First-principles data

Formula  Space group  System  Theory  Remark  Result  experiment
AsSeCl  P3m1  at 1 GPa  SG4  -  calculated minimum vertical band gap 1.139 eV  -
hexagonal Ca₃NSb  P6₃/mmc  -  r²SCAN+D4+SOC  -  calculated minimum vertical band gap 1.263 eV  -
rhombohedral RhRbTe₂  R3̄m  -  HSE06  -  calculated minimum vertical band gap 1.266 eV  -
FeSi-type RuSi  P213  -2% biaxial strain in the (111) plane  PBE0  doubtful  calculated minimum vertical band gap 1.399 eV  unstrained RuSi (P213): band gap 0.26 eV (electrical transport)
BiNbO4  I41/amd  -  DD-PBE0  -  calculated minimum vertical band gap 4.721 eV  BiNbO4 (P-1): optical gap 3.36 eV (at an unstated temperature, by diffuse reflectance, on a polycrystal)
In2AlSb3  Imm2  -  B3LYP  -  calculated minimum vertical band gap 1.028 eV  -
Sc2S3  R-3c  -  PBEsol  -  calculated minimum vertical band gap 1.599 eV  Sc2S3 (Fddd): band gap 2.8 eV
MgO  -  -  HSE06  -  calculated minimum vertical band gap 6.564 eV  band gap 7.77 eV (rocksalt, 300 K)
monoclinic Cu2GeS3  Cc  -1.5% biaxial strain in the (001) plane  HSE06  -  calculated minimum vertical band gap 1.366 eV; ΔE vs. the undeformed cell 4.105 meV atom⁻¹; ⟨σ∥⟩ (tension positive) -2.400 GPa  unstrained Cu2GeS3 (Cc): band gap 1.59 eV (exciton photoluminescence)
Cs2Ag3H5  C2/m  on the lattice of Cs2Na3H5  HSE06  -  calculated minimum vertical band gap 2.193 eV  -
monoclinic GaAgTe₂O₈  C2/m  same cell size and shape as AgInTe₂O₈  r2SCAN  -  calculated minimum vertical band gap 0.614 eV  -
tetragonal NbCsNa₂O₄  I4̄2m  -  HISS  -  calculated minimum vertical band gap 6.282 eV  -